Computed values

Ir3Ge7-type molybdenum antimonide by r2SCAN meta-GGA → cell parameter a 9.621 Å, volumetric mass density 8.503 g/cm3, average nearest-neighbor distance 2.812 Å; vs experimental value: a = 9.551 Å (cubic Ir3Ge7-type, powder X-ray diffraction)
WSSe in P3̄m1, +1% uniaxial strain along [11-20] by PBE+D3(BJ) → m_h* (harmonic average over directions) 0.722 m_0, E(ε) − E(0) 1.174 meV atom⁻¹, axial stress under uniaxial loading (tensile positive) 2.071 GPa
TiW in Pm3̄m, -2.4% uniaxial strain along [111] by DFT (PBE) → atomic volume 16.0 Å³/atom
Sc₂AlGaO₆ in R3 by DFT-LDA → CBM effective mass 0.60 m_0
Cd₃Be₃SSe₅ in P3m1, -3% biaxial strain in the (0001) plane by PBEsol+D3 → calculated band-gap energy 0.63 eV
TiSi₂O₆ in C222 by HSEsol → calculated band-gap energy 6.02 eV
Li2AgHF2 in P-3m1, -1.5% biaxial strain in the (0001) plane by SevenNet-l3i5 (machine-learned potential) → E(ε) − E(0) 1.823 meV atom⁻¹, average of the two in-plane principal stresses (tension taken as positive) -1.889 GPa
YScInN3 in I4mm by DFT (PBEsol) → m_h* (harmonic average over directions) 0.374 m_0, arithmetic mean of the Voigt and Reuss shear moduli 110.8 GPa, Hill-averaged Young's modulus 275.3 GPa, elastic stiffness constant C11 345.6 GPa, elastic stiffness constant C12 75.80 GPa